Simulation summary

| compound | symmetry | case | method | cell volume per atom [A^3/atom] | experiment |
|---|---|---|---|---|---|
| dhcp gold | - | started as P63/mmc | PET-MAD-S 1.6 (machine-learned potential) | 17.8 | Au (Fm-3m): volume = 16.88 Å³/atom (293 K, diffraction) |
| Sn2GeSiO8 | No. 82 | -0.75% biaxial strain in the (100) plane | DFT (PBEsol) | 10.0 | - |
| VCuI2F | P2/m | - | DFT-LDA | 22.1 | - |
| In2NSb | No. 115 | - | SCAN | 23.7 | - |
| Zn3MgO4 | No. 38 | -2.4% uniaxial strain along [010] | PET-MAD-S 1.6+D3(BJ) (machine-learned potential) | 11.6 | - |
| SnGeSi6 | No. 111 | +2.25% uniaxial strain along [110] | PW91 | 22.8 | - |
| Hg4SnSeTe4 | No. 160 | - | DFT-LDA | 26.4 | - |
| TiGeSi | F222 | +1% biaxial strain in the (001) plane | MACE-MPA-0 (machine-learned potential) | 15.3 | - |
| disodium disulfide | No. 194 | - | DFT-LDA | 25.2 | NaS (R-3m): volume = 26.23 Å³/atom (diffraction) |
| GeSi7 | No. 38 | -0.5% biaxial strain in the (100) plane | Tersoff (force field) | 20.2 | - |
| rock-salt zirconium(III) nitride | No. 225 | - | vdW-DF2 | 12.9 | volume = 11.99 Å³/atom (diffraction) |
| WMoS2Se2 | Pm | -1.5% biaxial strain in the (001) plane | PBE+D3(BJ) | 18.2 | - |
| orthorhombic barium lead oxide | - | - | r2SCAN meta-GGA | 15.8 | volume = 15.44 Å³/atom (diffraction) |
| Cs2Sb2Ni2O7 | No. 164 | - | PBE+U | 21.1 | - |
| Ni3Pt3Ge2Si | No. 6 | -1.5% biaxial strain in the (001) plane | PET-OMat-S (machine-learned potential) | 13.6 | - |
| hcp elemental magnesium | No. 194 | at 3 GPa | DFT (PBE) | 21.2 | Mg (P63/mmc) at ambient pressure: volume = 23.24 Å³/atom (diffraction) |
| TiHfPb2O6 | No. 99 | started as P4mm | MACE-MPA-0 (machine-learned potential) | 14.0 | - |
| AgAu2N | P4/mmm | - | DFT (PBEsol) | 19.0 | - |
| V2NbTaO10 | No. 75 | - | DFT (PBE) | 13.6 | - |
| Al2PAs | P3m1 | - | DFT (PBEsol) | 21.6 | - |
| NiPt2IrSi4 | No. 6 | +1.5% biaxial strain in the (100) plane | DFT-LDA | 14.0 | - |
| cubic diamond (carbon) | - | - | DFT (PBE) | 5.7 | volume = 5.67 Å³/atom (313 K, diffraction) |
| barium carbonate | No. 194 | - | DFT-LDA | 13.0 | BaCO3 (Pnma): volume = 15.19 Å³/atom (diffraction) |
| cobalt monosilicide | No. 225 | - | revPBE | 12.8 | - |